Computed values

| Crystal | Space group | Case | Method | Remark | Result | measured |
|---|---|---|---|---|---|---|
| Pd$_{6}$GeSi$_{2}$ | P$\bar{6}$ | under 3 GPa pressure | PBEsol | - | unit cell dimension a 6.531 Å; unit-cell parameter c 3.409 Å; volumetric mass density 10.12 g/cm^3; mean nearest-neighbor separation 2.467 Å; minimum first-shell distance around Ge 2.432 Å; longest Ge bond length in the first coordination shell 2.718 Å | - |
| ordered In$_{0.5}$Ga$_{0.5}$Sb | Cm | under biaxial strain of -1.2% in the (100) plane | PBEsol | - | unit cell dimension a 23.28 Å; cell parameter along the b axis 4.411 Å; unit-cell parameter c 7.656 Å; volumetric mass density 5.739 g/cm^3; mean nearest-neighbor separation 2.678 Å; minimum first-shell distance around In 2.773 Å | - |
| WTi3Si2Ge2 | Pmm2 | - | r2SCAN | - | unit cell dimension a 3.042 Å; cell parameter along the b axis 8.176 Å; unit-cell parameter c 4.937 Å; volumetric mass density 7.152 g/cm^3; mean nearest-neighbor separation 2.635 Å | - |
| Al$_{2}$SbBi | R3m | - | LDA | - | unit cell dimension a 4.393 Å; unit-cell parameter c 21.53 Å; volumetric mass density 5.326 g/cm^3; mean nearest-neighbor separation 2.675 Å | - |
| orthorhombic MgGeN2 | Pna21 | -1% biaxial strain in the (001) plane | LDA | - | unit cell dimension a 5.405 Å; cell parameter along the b axis 6.500 Å; unit-cell parameter c 5.169 Å; volumetric mass density 4.570 g/cm^3; mean nearest-neighbor separation 1.891 Å; minimum first-shell distance around N 1.837 Å | MgGeN2 (Pna21): a = 5.502, b = 6.625, c = 5.184 Å (293 K, powder XRD, on the paper's own axes); unstrained MgGeN2 (Pna21): density 4.41 g/cm³ (X-ray density, X-ray powder diffraction) |
| GeO$_{2}$ | P6$_{3}$/mmc | - | r2SCAN | - | unit cell dimension a 5.606 Å; unit-cell parameter c 9.157 Å; volumetric mass density 2.789 g/cm^3; mean nearest-neighbor separation 1.716 Å; shortest distance between germanium and a neighbouring atom 1.716 Å | GeO2 (tetragonal, P42/mnm): density 6.229 g/cm³ |
| GeSi$_{3}$C$_{3}$Sn | P3m1 | under uniaxial strain of +1.6% in the [11$\bar{2}$0] direction | PBE | - | unit cell dimension a 3.405 Å; unit-cell parameter c 11.38 Å; volumetric mass density 4.482 g/cm^3; mean nearest-neighbor separation 1.969 Å; minimum first-shell distance around Sn 2.136 Å; longest Sn bond length in the first coordination shell 2.142 Å | - |
| Cr$_{2}$SbFeO$_{6}$ | R3 | - | PBE+U | - | unit cell dimension a 5.292 Å; unit-cell parameter c 14.12 Å | - |
| Ba$_{2}$CaOsO$_{6}$ | Fm$\bar{3}$m | under biaxial strain of +0.5% in the (111) plane | PBEsol | not the ground state | unit cell dimension a 8.337 Å; volumetric mass density 6.890 g/cm^3; mean nearest-neighbor separation 2.157 Å; minimum first-shell distance around Ba 2.929 Å; longest Ba bond length in the first coordination shell 2.961 Å; out-of-plane strain ε$_{⊥}$ for the (111) orientation -0.472 % | unstrained Ba2CaOsO6 (B-site ordered cubic double perovskite, Fm-3m): a = 8.346 Å (powder, 3.5 K, Rietveld refinement) |
| ordered Ge$_{0.4}$Si$_{0.6}$ | C2/m | under biaxial strain of -1% in the (001) plane | r2SCAN | - | unit cell dimension a 12.82 Å; cell parameter along the b axis 3.872 Å; unit-cell parameter c 9.566 Å; volumetric mass density 3.669 g/cm^3; mean nearest-neighbor separation 2.362 Å; minimum first-shell distance around Si 2.338 Å | - |
| Co$_{3}$Cu$_{3}$Cd$_{2}$N$_{2}$ | P$\bar{4}$m2 | under biaxial strain of +0.8% in the (001) plane | PBE | - | unit cell dimension a 3.929 Å; unit-cell parameter c 7.795 Å; volumetric mass density 8.559 g/cm^3; mean nearest-neighbor separation 2.105 Å; minimum first-shell distance around Co 1.888 Å; longest Co bond length in the first coordination shell 1.965 Å | - |
| Na$_{5}$LiSe$_{6}$ | P$\bar{6}$2m | under uniaxial strain of -1.6% in the [001] direction | PBEsol | - | unit cell dimension a 7.860 Å; unit-cell parameter c 5.492 Å; volumetric mass density 3.407 g/cm^3; mean nearest-neighbor separation 2.697 Å; minimum first-shell distance around Na 2.931 Å; longest Na bond length in the first coordination shell 3.069 Å | - |